When NdOs4B4 (P42/n, No. 86) is calculated with r²SCAN+rVV10 (remark: 4f moments left out), the net magnetization is 0.00 Bohr magnetons per atom.
We ran r²SCAN+rVV10 on Zn2GeSe4 (I-42m, No. 121) and found that its calculated VBM–CBM gap is 1.98 eV.
We ran HSE06, of the electrons alone, at long wavelengths on FrLaO2 (P4/nmm, No. 129) and found that its n_max − n_min is 0.100 and its real part of the refractive index is 1.834.
We ran r2SCAN on TlInSe2 (P63/mmc, No. 194) and found that its volume per atom is 27.2 Å^3/atom. In experiments on TlInSe2 (I4/mcm), the volume is 27.90 Å³/atom (diffraction).
When Ti2O3F (P4/mmm, No. 123) (double counting: following, kelvin: 600) is calculated with PBEsol+DMFT at 600 K, the DMFT magnetic-ion character of the band-edge states (lesser of the two edge values, 0 if there is no gap or a broad band defines it) is 0.0 %.
We ran HSE06 on LuMgF5 (Pmma, No. 51) and found that its calculated smallest valence-to-conduction band separation at the same k-point is 8.00 eV.
When GaTeCl (Pmn21) is calculated with r²SCAN+D4, the ΔHf is -0.86 eV per atom.
We ran DD-RSH-CAM with spin-orbit coupling on cubic perovskite SrGeO3 and found that its calculated DD-RSH-CAM direct–fundamental gap difference Eg,dir − Eg is 0.64 eV.
When ZnCN2 (P42/mmc, No. 131) is calculated with HSE06, the electronic contribution to the dielectric constant is 3.33, the frequency of the lowest-lying optic mode at the zone centre is 43 1/cm and the highest zone-centre phonon wavenumber with the longitudinal-optical (LO) correction is 2314 1/cm.
We ran r2SCAN on Li3Ba4Ge3As2 (Pmm2, No. 25) and found that its density ρ is 4.69 g/cc, its decomposition energy (negative if stable) is 68 meV atom⁻¹, its cohesion energy is 3.38 eV per atom and its total DOS at the Fermi energy is 0.23 per eV per atom.
We ran phonons alone in r²SCAN, at 300 K on SrIr2Si2 (I4/mmm, No. 139) and found that its electron mean free path at 300 K is 14.1 nm.
When RaAc2Te3S3 (C2/m) is calculated with r²SCAN+rVV10, the transparency bandwidth above the lowest plasmon energy is 0.43 eV, the spectral bandwidth of optical hyperbolicity is 2.22 eV, the chroma C* is 57, the lightness in CIE L*a*b* colour space is 80, the a* is -7 and the CIE b* is 57.